Simulation summary

[r2SCAN meta-GGA] ZnO₂(0 0 1) slab (space group Pa3̄), thickness t = 9.8 Å: ionization energy = 5.46 eV
[DFT (PBEsol)] Hf₂N₂Se(1 0 0) slab (space group Immm), thickness t = 3.6 Å: ionization energy = 5.06 eV
[r2SCAN+D3(BJ)-ATM] Ca₂LaBiO₆(112̄0) slab (space group R3̄), thickness t = 9.0 Å: ionization energy = 5.68 eV
[HSE06 hybrid DFT] corundum-type V2O3 (space group R-3c), (11-20) surface, 7.2 Å film (remark: doubtful): ionization energy = 5.12 eV
[DFT (PBEsol)] BaSnS₃(0 0 1) slab (space group Pnma), thickness t = 7.3 Å: ionization energy = 4.67 eV
[EV93] InSbSeTe₂, neutral missing Se atom (v_{Se}) in a sheet, 35-site supercell (remark: doubtful): ionization energy = 4.73 eV
[DFT-LDA] Mg₂CdZnS₄(0 1 0) slab (space group Cm), thickness t = 8.0 Å: ionization energy = 6.57 eV
[rVV10] Lu₂CAt₂ (space group P3̄m1), free-standing 2D crystal, thickness of 2 layers: ionization energy = 4.36 eV
[HSE06 hybrid DFT] LiSnAs(101̄1) slab (space group R3̄m), thickness t = 7.2 Å: ionization energy = 3.92 eV
[DFT-LDA] 2H-VSe₂, free-standing 2D crystal, 1 layer thick: ionization energy = 5.91 eV
[HISS+SOC] Ba₂CaSeO₆(1 1 0) slab (space group Fm3̄m), thickness t = 5.8 Å: ionization energy = 6.21 eV
[HSE06 hybrid DFT] KIrS2, (11-20) film, about 11 Å thick (on the ordered crystal's own axes), with Rb for the outermost K: ionization energy = 3.54 eV
[HISS] SrMn2F6 (space group P-31m), (10-11) surface, 14.0 Å film: ionization energy = 7.26 eV
[DFT (PBEsol)] SrGaBi (space group Pnma), (100) surface, 12.5 Å film: ionization energy = 3.96 eV
[r2SCAN+rVV10] CuV₂F₁₂, free-standing 2D crystal: ionization energy = 8.55 eV
[DFT (PBEsol)] Li₂SrSe₂(112̄0) slab (space group P3̄m1), thickness t = 8.6 Å: ionization energy = 4.81 eV
[HSE12] Ba₂Sn₃O₈(1 1 0) slab (space group C2/m), thickness t = 17.1 Å: ionization energy = 6.19 eV
[HSE06 hybrid DFT] MgCd₄Se₅, slab model of the (010) surface, t_film ≈ 9 Å, surface ∥ parent {110}_cubic, outermost Se → S: ionization energy = 6.52 eV
[r2SCAN meta-GGA] BaCuBiTe3 (space group P21/m), (010) surface, 13.2 Å film: ionization energy = 4.40 eV
[LDA+SOC] RhTeBr (space group P3m1), free-standing 2D crystal, thickness of 2 layers (remark: doubtful): ionization energy = 4.69 eV
[DFT-LDA] CdS(112̄0) slab (space group R3m), thickness t = 8.2 Å: ionization energy = 6.26 eV; vs measured: CdS (P63mc): ionisation energy = 7.21 eV
[optB88-vdW] NaCl-type SnSe(1 1 0) slab, thickness t = 12.6 Å: ionization energy = 4.71 eV; vs measured: SnSe (orthorhombic (GeS-type, Pnma)): ionisation energy = 4.92 eV ((100) face, XPS secondary cut-off)
[r2SCAN meta-GGA] SrPo(0 0 1) slab (space group Fm3̄m), thickness t = 16.9 Å: ionization energy = 4.56 eV
[DFT (PBEsol)] HfTe, slab model of the (112̄0) surface, thickness ≈ 7 Å: ionization energy = 3.75 eV